First-principles data

At the r2SCAN meta-GGA level, tetragonal GeO8Zr3 (I-42m, #121) ((110)-plane biaxial strain: -1%) shows an energy relative to the unstrained structure of 2.552 meV/atom and an average in-plane stress (tensile positive) of -3.777 GPa. Experiment gives WCl6 (rhombohedral, R-3) at ambient pressure a density of 3.52 g/cm³ (298 K). Experiment gives WCl6 (α, R-3) at ambient pressure a = 6.088, c = 16.68 Å. According to HSE06+D3, alpha-tungsten(VI) chloride (under an applied pressure of 8 GPa) has an a-axis length of 5.603 Å, a c lattice constant of 15.51 Å, a density of 4.683 g/cc, an average nearest-neighbor distance ⟨dNN⟩ of 2.254 Å, a shortest Cl nearest-neighbour distance of 2.254 Å and a largest Cl–ligand distance in the first coordination shell of 2.254 Å. According to DFT (PBEsol), HfZr3C2As2 (P3m1) (remark: doubtful: the average over energy may be far from the value at the Fermi level itself, and can even change the other way) has an electronic DOS in a window of about ±0.2 eV centered on the Fermi energy of 0.621 states/eV per atom. At the Tersoff (force field) level, cubic zinc monoxide (F-43m, #216) ((110)-plane biaxial strain: +0.8%) shows an energy relative to the unstrained structure of 1.132 meV/atom and an average in-plane stress (tensile positive) of 2.005 GPa. At the HSE06 hybrid DFT level, hexagonal intermetallic Y3CuAl5 (P-62m, #189) shows a theoretical Eg of 0.00 eV. At the DFT (PBEsol) level, triclinic CdMg5S2Se2Te2 (P1, #1) (at the lattice parameters of Mg5ZnS2Se2Te2) (remark: without LO-TO splitting) shows a highest Γ-point phonon frequency of 355 1/cm. At the MACE-MPA-0 (machine-learned potential) level, tetragonal intermetallic LaAu2Zn2 (I4/mmm, #139) shows a mean atomic volume of 21.2 A^3/atom. Experiment gives TiCoSb (F-43m) a hole mass of 1.9 m_e (half-Heusler C1b, single crystal, heavy holes, ARPES). According to WC, half-Heusler TiCoSb (F-43m) has a directionally averaged hole effective mass (harmonic mean) of 0.745 m_e.